DFT-LDA run on Ag2CuSn (space group P3m1) finished: formation energy from the elements = 0.21 eV atom⁻¹
M06-SX run on PbZnSe2 (space group P4/mmm, no. 123) finished: computed Eg = 0.00 eV
DFT (PBEsol) run on Ta3Ni5 (space group Cmmm, no. 65) finished: mean atomic volume = 13.0 Å3/atom
r2SCAN meta-GGA run on CoPtAl2 (space group P2_1, no. 4), ε_[100] = -1.5%, uniaxial finished: near-Fermi-level density of states (DOS, window half-width ≈ 0.2 eV) = 0.208 states/eV per atom, spin polarization near EF = -6.85 %, maximum atom-resolved spin moment = 1.171 Bohr magnetons
DFT (PBEsol) run on FeIr3 (space group Pm-3m, no. 221), +2.25% biaxial strain in (111), no Poisson relaxation finished: average nearest-neighbor distance = 2.685 angstrom, shortest Fe–X distance (X in the first shell) = 2.685 angstrom, maximum distance from Fe to its first-shell neighbors = 2.725 angstrom
DFT (PBEsol) run on MgCoZn2O6 (space group R3), at 5 GPa (remark: doubtful: the average over energy may be far from the value at the Fermi level itself, and can even change the other way) finished: near-Fermi-level density of states (DOS, window half-width ≈ 0.2 eV) = 0.467 states/eV per atom, spin polarization near EF = -60.21 %
r2SCAN meta-GGA run on CdZnSSe (space group P63mc), +1% biaxial strain in the (10-10) plane finished: mean atomic volume = 24.3 Å3/atom
r2SCAN+rVV10 run on PdPtNi4B2 (space group Amm2, no. 38), (001)-plane biaxial strain: +1.6% finished: mean atomic volume = 10.4 Å3/atom
HSE12 run on orthorhombic germanium selenide, under 2 GPa finished: computed Eg (direct) = 1.539 eV; vs experimental value: GeSe (Pnma) at ambient pressure: smallest direct gap = 1.15 eV (single crystal, room-temperature absorption)
r2SCAN meta-GGA run on CsGeSbI6 (space group P-31c, no. 163) finished: hole effective mass (harmonic mean over directions) = 4.626 m0, relative energy vs. P312 ordering = -0.017 meV/atom
HSE06 hybrid DFT run on orthorhombic barium titanate, +1.5% [010]/[100] shear strain finished: average nearest-neighbor distance = 2.047 angstrom, shortest Ba–X distance (X in the first shell) = 2.757 angstrom, maximum distance from Ba to its first-shell neighbors = 2.996 angstrom
DFT-LDA run on Be8HfTa3 (space group Fmmm, no. 69) (remark: doubtful: it includes the strain energy of another functional's geometry) finished: formation energy from the elements = -0.16 eV atom⁻¹
DFT (PBEsol) run on CuNi2AuIn2 (space group Cmmm, no. 65), ε_[001] = +3%, uniaxial finished: near-Fermi-level density of states (DOS, window half-width ≈ 0.2 eV) = 0.607 states/eV per atom, strain energy = 7.271 meV/atom, σ_uniaxial (tensile > 0) = 4.707 GPa
SG4 run on Ga5Al2As5Sb2 (space group R3m, no. 160), ε_[0001] = +4.5%, uniaxial finished: mean atomic volume = 25.0 Å3/atom
EAM (force field) run on CoCu3Pt4 (space group P4/mmm, no. 123) finished: lowest zone-center optical phonon frequency (negative if imaginary) = 48.61 cm⁻¹
MACE-MPA-0 (machine-learned potential) run on TaCo2Cu (space group Fm-3m, no. 225) finished: mean atomic volume = 12.7 Å3/atom
LAK run on SrLaZn2Si2 (space group P-3m1, no. 164), +2.25% biaxial strain in (0001), no Poisson relaxation finished: near-Fermi-level density of states (DOS, window half-width ≈ 0.2 eV) = 0.365 states/eV per atom
MS0 run on Mo3VS8 (space group Imm2, no. 44) finished: computed Eg = 0.00 eV
r2SCAN meta-GGA run on Ga5P4As (space group R-3m, no. 166) finished: mean atomic volume = 17.2 Å3/atom
PBEsol+D3(BJ) run on CeGa (space group Pm-3m, no. 221) finished: mean atomic volume = 21.8 Å3/atom
r2SCAN meta-GGA run on In2Ge2O7 (space group Fd-3m) finished: hole effective mass (harmonic mean over directions) = 1.877 m0
optPBE-vdW run on Mg2Hf2Sc (space group I4/mmm, no. 139) finished: mean atomic volume = 22.3 Å3/atom
PET-MAD-S 1.6 (machine-learned potential) run on HfSi4C4Sn (space group Cm, no. 8), (001)-plane biaxial strain: +3% finished: strain energy = 20.44 meV/atom, average in-plane normal stress (+ tensile, − compressive) = 7.257 GPa
DFT-LDA run on CaLaGa4 (space group F-43m) finished: mean atomic volume = 19.9 Å3/atom